According to SCAN+rVV10, Al₂In₃NAs₄ (R3m, No. 160) (on the lattice of In3Al2NP4) has a calculated band-gap energy of 0.0 eV. At the HISS level, MoV₂Te₆ (C2/m, No. 12) (-1.5% uniaxial strain along [010]) shows a calculated band-gap energy of 0.0 eV. According to HSE12+SOC, GaInS₃ (Cmc2₁, No. 36) (+0.75% biaxial strain in the (010) plane) has a calculated band-gap energy of 3.0 eV. Experiment gives unstrained GaInS3 (P61) a band gap of 2.73 eV (imaging spectroscopic ellipsometry). At the HSE06 level, Ta₂AlTiC₄ (P2/m, No. 10) shows a calculated band-gap energy of 0.0 eV.